Computed values

crystal & space group & system & method & remark & result & observed \\
\hline
Ir5ZnAl4 & P4/mmm & (110) surface, 8.4 Å film & r2SCAN meta-GGA & - & work function 5.09 eV & - \\
Hf4C3N & P4/mmm & (110) surface, 11.4 Å film & r2SCAN meta-GGA & - & mean NN distance 2.235 Å; film thickness (nucleus to nucleus) 9.275 Å; shortest interatomic distance d$_{min}$ 2.138 Å & - \\
HfPtGe & Pnma & neutral Hf-on-Pt antisite, 24-atom cell, from the pure elements & rev-vdW-DF2 & doubtful: it includes the strain energy of another functional's geometry & formation energy E$_f$ 1.88 eV & - \\
filled beta-Mn-type Mo$_3$Pt$_2$N & - & (001) facet, 6.8 Å thick & r2SCAN meta-GGA & - & mean NN distance 2.220 Å; film thickness (nucleus to nucleus) 5.931 Å; shortest interatomic distance d$_{min}$ 1.931 Å & - \\
D019 WIr$_3$ & - & (0001) facet, 6.6 Å thick & optB88-vdW & - & work function 5.63 eV & - \\
Ti$_3$MoN$_2$ & C2/m, no. 12 & (100) facet, 4.2 Å thick & HSE06 hybrid DFT & - & electronic DOS in a window of about ±0.2 eV centered on the Fermi energy 0.434 states/eV per atom & - \\
MnAl$_2$ & Fddd, no. 70 & - & DFT (PBEsol) & - & calculated E$_{gap}$ 0.00 eV & - \\
MgTi2Pt2 & P4/mbm & neutral C interstitial, 30-atom cell, from the pure elements & DFT (PBEsol) & - & formation energy E$_f$ 0.43 eV & - \\
SrBi2ZrO6 & R3 & neutral Zr vacancy, 40-atom cell, from the pure elements & DFT (PBEsol) & - & formation energy E$_f$ 11.71 eV & - \\
La4Bi2AsN2 & C2/m & - & HSE06 hybrid DFT & doubtful: it includes the strain energy of another functional's geometry & ΔH$_f$ -1.31 eV atom⁻¹ & - \\
YZr2Ga & - & (110) film, about 8 Å thick (on the ordered crystal's own axes), with Ti for the outermost Zr & DFT (PBEsol) & - & net magnetic moment μ 0.11 μB per atom & - \\
lanthanum tantalate & Cmc2$_1$, no. 36 & barium-for-lanthanum substitution, 1 out of 4 & DFT-LDA & doubtful: it includes the strain energy of another functional's geometry & substitution energy E$_{sub}$ 3.91 eV & - \\
4H-silicon carbide & P6$_3$mc, no. 186 & (10$\bar{1}$0) facet, hydrogen-terminated film, 10.7 Å thick & r2SCAN meta-GGA & - & slab thickness between the outermost non-H nuclei 9.739 Å; minimum interatomic distance excluding H atoms 1.872 Å & - \\
luzonite Cu$_3$AsS$_4$ & - & gallium-for-copper substitution (site 1 of 2), 1 out of 12 & DFT (PBEsol) & - & electronic DOS in a window of about ±0.4 eV centered on the Fermi energy 0.331 states/eV per atom & - \\
In2Al2BAs5 & R3m & Hf substituting for In (site 2 of 2), 1 in 8 & HSE06 hybrid DFT & - & calculated largest spacing between adjacent energy levels near the Fermi level 0.458 eV; calculated gap between the highest occupied and lowest unoccupied levels 0.000 eV & - \\
RbMgSb & P4/nmm & (100) surface, 12.1 Å film & TM & - & calculated minimum vertical band gap 0.957 eV & - \\
WPt$_5$ & R32, no. 155 & neutral platinum antisite on the tungsten site, 24-atom supercell, Pt-rich conditions & HSE06 hybrid DFT & doubtful: it includes the strain energy of another functional's geometry & formation energy E$_f$ -0.26 eV & - \\
Cd$_2$Sn$_4$Zn$_2$O$_7$N & Cm, no. 8 & intermediate pair & optPBE-vdW & doubtful: it includes the strain energy of another functional's geometry & E$_{int}$ of the pair (< 0 for attraction) -0.861 eV & - \\
rock-salt potassium chloride & - & - & PET-OMAD-S (machine-learned potential) & - & volume per atom 30.4 Å^3/atom & volume 31.15 Å³/atom (diffraction) \\
Fe2Pd2Ni3Pt3 & P1 & - & DFT-LDA & doubtful: it includes the strain energy of another functional's geometry & ΔH$_f$ -0.06 eV atom⁻¹ & - \\
Ti$_2$Ta$_2$Ru$_3$Cu & R3m, no. 160 & - & DFT (PBEsol) & - & ΔH$_f$ -0.38 eV atom⁻¹ & - \\
Y$_3$RhGa$_3$Sn$_2$ & - & slab model of the (10$\bar{1}$0) surface, ≈12-Å-thick layer with the outermost Sn substituted by Pb, indices in the ordered crystal's lattice basis & SG4 & - & work function 3.30 eV & - \\
Co$_3$GaN & R$\bar{3}$m, no. 166 & - & PBEsol+DMFT & - & long-time d-shell moment in the paramagnet (maximum over sites) 0.470 μ_B; maximum instantaneous local moment of a d shell 1.489 μ_B & - \\
Ir2Rh & I41/amd & (001) surface, 11.4 Å film & optB86b-vdW & doubtful: it includes the strain energy of another functional's geometry & surface energy per unit area 3.09 J m-2 & - \\